{"formula": "YGaO3", "sg": "C2/m", "case": "(001) surface, 6.0 Å film", "xc": "HSE06@PBE", "calculated smallest direct gap [eV]": 3.821}
{"formula": "orthorhombic AlGaO3(100) surface", "sg": "Pmn2_1", "case": "thickness t = 6.1 Å", "xc": "PBE", "remark": "doubtful: the cells may differ in a second way, such as a distortion that only some of them made, so their differences needn't come from the stated change", "calculated smallest direct gap [eV]": 2.839, "measured": "AlGaO3 (alloy, R-3c): band gap 6.45 eV (film, XPS energy-loss onset)"}
{"formula": "monoclinic Hf2In2O7(010) surface", "sg": "C2/m", "case": "thickness t = 13.5 Å", "xc": "HSE06@PBE", "calculated smallest direct gap [eV]": 4.424}
{"formula": "Ge-I(110) surface", "case": "slab thickness 14.3 Å, H-passivated", "xc": "PBE", "calculated smallest direct gap [eV]": 0.548}
{"formula": "monoclinic GeN4Si2(010) surface", "sg": "P2_1/m", "case": "thickness t = 7.4 Å", "xc": "PBEsol+D3", "calculated smallest direct gap [eV]": 0.993}
{"formula": "rhombohedral AlInN2(11-20) surface", "sg": "R3m", "case": "thickness t = 9.9 Å", "xc": "HSE06@PBE", "calculated smallest direct gap [eV]": 2.014, "measured": "Al0.5In0.5N (alloy, wurtzite, P63mc): optical gap 2.56 eV (film, sputtered on sapphire, degenerate n-type 10^20-10^21 cm-3, Burstein-Moss shifted)"}
{"formula": "tetragonal Bi2O2Se", "sg": "I4/mmm", "xc": "PBE+D3(BJ)", "calculated smallest direct gap [eV]": 1.505}
{"formula": "rhombohedral Hf3SSe5", "sg": "R3", "case": "sheet, thickness 1 layer", "xc": "HSE06@PBE", "calculated smallest direct gap [eV]": 2.425}
{"formula": "orthorhombic O5Ta2(010) surface", "sg": "Cmmm", "case": "thickness t = 19.5 Å", "xc": "HSE06@PBE", "calculated smallest direct gap [eV]": 3.855, "measured": "bulk O5Ta2 (Amm2): band gap 4.0 eV (powder, diffuse reflectance)"}
{"formula": "MoSeS", "sg": "C2/m", "case": "sheet, 2 layers", "xc": "HSE06@PBE", "calculated smallest direct gap [eV]": 2.089}
{"formula": "monoclinic HgI4Mg", "sg": "P2_1/m", "case": "sheet, thickness 1 layer", "xc": "LDA", "calculated smallest direct gap [eV]": 1.940}
{"formula": "HfZrSe3Te", "sg": "Pm", "case": "sheet, 1 layer", "xc": "r2SCAN+rVV10", "remark": "doubtful: the gap is so narrow that the bands may be crossed or inverted", "calculated smallest direct gap [eV]": 0.163}
{"formula": "monoclinic S4SnZr", "sg": "P2/m", "case": "sheet, thickness 1 layer", "xc": "r2SCAN+rVV10", "calculated smallest direct gap [eV]": 1.265}
{"formula": "monoclinic Bi4Sb2Te9", "sg": "C2/m", "xc": "HSE06@PBE", "calculated smallest direct gap [eV]": 0.391}
{"formula": "rhombohedral Li2O6SbTa", "sg": "R-3", "xc": "HSE06@PBE", "calculated smallest direct gap [eV]": 5.321}
{"formula": "SiS2", "case": "(110) film, about 14 Å thick", "xc": "HSE06", "calculated smallest direct gap [eV]": 3.577}
{"formula": "orthorhombic Mg4O5Zn(010) surface", "sg": "Immm", "case": "thickness t = 6.3 Å", "xc": "LDA", "calculated smallest direct gap [eV]": 2.945}
{"formula": "hexagonal LiSiY(10-10) surface", "sg": "P-62m", "case": "thickness t = 6.0 Å", "xc": "PBEsol", "calculated smallest direct gap [eV]": 0.394}
{"formula": "CsNaCl2", "sg": "R-3m", "case": "(11-20) surface, 4.4 Å film", "xc": "HSE06@PBE", "calculated smallest direct gap [eV]": 5.748}
{"formula": "rhombohedral CSSiZn(11-20) surface", "sg": "R3m", "case": "thickness t = 8.2 Å", "xc": "PBE+D3(BJ)", "calculated smallest direct gap [eV]": 0.946}
{"formula": "SnSiO4", "sg": "Cmmm", "case": "(010) surface, 9.7 Å film", "xc": "PBE", "calculated smallest direct gap [eV]": 1.446}
{"formula": "rhombohedral AlGa3InP5", "sg": "R3m", "xc": "HSE06", "calculated smallest direct gap [eV]": 2.049}
{"formula": "orthorhombic GeS", "sg": "Pnma", "xc": "LDA", "calculated smallest direct gap [eV]": 1.072, "measured": "smallest direct gap 1.59 eV (single crystal, 295 K, photoreflectance)"}
{"formula": "marcasite FeTe2", "sg": "Pnnm", "xc": "r2SCAN", "calculated smallest direct gap [eV]": 0.846}
{"formula": "orthorhombic InN5Sc4(010) surface", "sg": "Immm", "case": "thickness t = 6.8 Å", "xc": "HSE06", "calculated smallest direct gap [eV]": 1.939}
{"formula": "In2GaAs2Sb", "sg": "Imm2", "case": "(010) surface, 12.9 Å film", "xc": "r2SCAN+D3(BJ)", "calculated smallest direct gap [eV]": 0.827}
{"formula": "trigonal NaSbTe2(11-20) surface", "sg": "P3m1", "case": "thickness t = 13.0 Å", "xc": "PBEsol", "remark": "doubtful: the cells may differ in a second way, such as a distortion that only some of them made, so their differences needn't come from the stated change", "calculated smallest direct gap [eV]": 0.727, "measured": "bulk NaSbTe2 (alloy, Fm-3m): band gap 0.47 eV"}
{"formula": "GeSb2Se2Te2", "sg": "R3m", "xc": "HSE06", "remark": "doubtful: the step to a band edge, which was taken from another method's bands, may not hold here", "calculated smallest direct gap [eV]": 0.663}
{"formula": "monoclinic GeO4Si", "sg": "C2", "xc": "HSE06@PBE", "calculated smallest direct gap [eV]": 6.562}
{"formula": "chalcopyrite CuGaSe2(110) surface", "case": "thickness t = 5.9 Å", "xc": "r2SCAN", "calculated smallest direct gap [eV]": 1.085, "measured": "bulk CuGaSe2 (chalcopyrite, I-42d): band gap 1.72 eV"}
{"formula": "monoclinic CGeSi4(010) surface", "sg": "Cm", "case": "thickness t = 3.6 Å", "xc": "LDA", "calculated smallest direct gap [eV]": 1.282}
{"formula": "rhombohedral Cd4SSeTe2(11-20) surface", "sg": "R3m", "case": "thickness t = 8.8 Å", "xc": "HSE06", "calculated smallest direct gap [eV]": 2.182}